First-principles data

MnCl2 [P-3m1, trigonal], at the lattice parameters of TiCl2 by LDA+U → net moment 1.67 μB per atom
RhPd2Ni [Pmm2, orthorhombic], at the lattice parameters of CoPd2Ni by PBEsol → net moment 0.26 μB per atom
Zr2FeNi3 [R-3m, rhombohedral] by WC → net moment 0.15 μB per atom
rhombohedral BiFeO3 [R3c], at 15 GPa by PBEsol+U → net moment 0.00 μB per atom [measured: BiFeO3 (perovskite): saturation moment per atom 0.01 μB (in a saturating field, 5 K, weak ferromagnetism of canted antiferromagnet, epitaxial film, SQUID magnetometry)]
Rb2K2Ni2O5 [P21/c] by r2SCAN → net moment 0.00 μB per atom
Tl2FeF5 [C2/c, monoclinic] by r2SCAN → net moment 0.00 μB per atom
Co2InSn [P2_1, monoclinic], at 4 gigapascals by PW91 → net moment 0.28 μB per atom
Co9Ag2Cu [Pm, monoclinic], shear strain of +1.5% between the [100] and [010] directions by PBEsol → net moment 1.20 μB per atom
Fe3Co4Ni5 [Pmm2, orthorhombic] by PBE → net moment 1.45 μB per atom
Ti2NbVO8 [C2/m, monoclinic] by PBE → net moment 0.17 μB per atom
TaW2ReSe8 [Pmm2, orthorhombic] by PBE → net moment 0.00 μB per atom
cubic double perovskite Sr2CrReO6, under biaxial strain of +1.5% in the (111) plane by PBE (remark: doubtful) → net moment 0.10 μB per atom [measured: Sr2CrReO6 (Fm-3m): saturation moment per atom 0.129 μB (film, magnetometry)]
Ni3Fe [R-3m, rhombohedral] by LDA → net moment 1.06 μB per atom [measured: Ni3Fe (Cu3Au type, Pm-3m): saturation moment per atom 1.2 μB (ordered, approximate)]
PdNi3 [R-3m, rhombohedral] by LDA → net moment 0.58 μB per atom [measured: Ni0.75Pd0.25 (alloy, Fm-3m): saturation moment per atom 0.59 μB]
NiAs-type MnSe [P63/mmc], +3% biaxial strain in the (0001) plane by HSE06 → net moment 0.00 μB per atom
Fe2CoNi [P4/mmm, tetragonal] by WC → net moment 1.69 μB per atom